Computed values

When NbW2Ge3Si3 (I4mm, no. 107) is calculated with PET-OMAD-S (machine-learned potential), the volume is 14.5 Å³ per atom. Experiment gives NiSi (Pnma) a volume of 12.15 Å³/atom (diffraction). When MnP-type NiSi is calculated with GFN1-xTB (tight binding) (remark: doubtful: it relaxed to a cell whose proportions differ from the given one's by over 8%), the volume is 13.9 Å³ per atom. We ran GGA-PBEsol on BaSrTi2O6 (Fm-3m, no. 225) (uniaxially strained by +1.5% along [111], zero transverse strain) (remark: doubtful) and found that its hole effective mass (harmonic mean over directions) is 1.143 mₑ. We ran PBE+D3 on Cs4SnPI3 (P-6m2, no. 187) (+1% uniaxial deformation along [0001]) and found that its volume is 59.3 Å³ per atom. When ZrSSe (C2/m) (+1.5% uniaxial strain along [010], other dimensions held) is calculated with PET-OMat-S+D3(BJ) (machine-learned potential), the strain energy per atom is 1.909 meV per atom and the stress along the uniaxial loading direction (positive for tension) is 1.744 GPa. As measured, Mg2Ge (Fm-3m) has a shear modulus of 46.8 GPa (Voigt average from measured stiffnesses), a C11 of 117.9 GPa, a C12 of 23 GPa (single crystal, 298 K, adiabatic) and a C44 of 46.5 GPa. When antifluorite Mg2Ge (Fm-3m, no. 225) is calculated with LDA, the polycrystalline shear modulus in the Voigt-Reuss-Hill approximation is 46.88 GPa, the Young's modulus E in the Hill approximation is 110.1 GPa, the single-crystal elastic constant C11 is 119.4 GPa, the single-crystal elastic constant C12 is 24.74 GPa, the single-crystal elastic constant C44 is 46.60 GPa and the Hill-averaged Poisson ratio is 0.174. We ran revPBE on InGa3As2Sb2 (Pm, no. 6) (+3.38% shear deformation between [001] and [010]) (remark: doubtful) and found that its DOS within ~0.2 eV of E_F is 0.060 states/eV per atom. When In3GaSb4 (Cm, no. 8) ((001) biaxial strain, ε = -0.5%) is calculated with GGA-PBE, the maximum first-shell bond length around antimony is 2.896 Å and the out-of-plane strain ε_⊥ for the (001) orientation is 0.463 %. When MgCdZn2S4 (Amm2, no. 38) ((010) biaxial strain, ε = +3.6%) is calculated with PET-OMat-S (machine-learned potential), the volume is 23.4 Å³ per atom. When Sc5NiSb3 (P63/mcm) is calculated with MACE-MPA-0 (machine-learned potential), the polycrystalline shear modulus in the Voigt-Reuss-Hill approximation is 37.70 GPa, the Young's modulus E in the Hill approximation is 95.69 GPa, the single-crystal elastic constant C11 is 140.1 GPa, the single-crystal elastic constant C12 is 60.32 GPa, the single-crystal elastic constant C13 is 33.81 GPa and the single-crystal elastic constant C33 is 101.4 GPa. We ran LDA on 1T-TiSe2 ((0001) biaxial strain, ε = +1.5%) (remark: without LO-TO splitting) and found that its maximum zone-center phonon frequency (no LO-TO splitting) is 305 cm^-1. We ran RPBE on Sb2Ti2O7 (Fd-3m, no. 227) (remark: doubtful: it includes the strain energy of another functional's geometry) and found that its formation enthalpy is -1.93 eV/atom.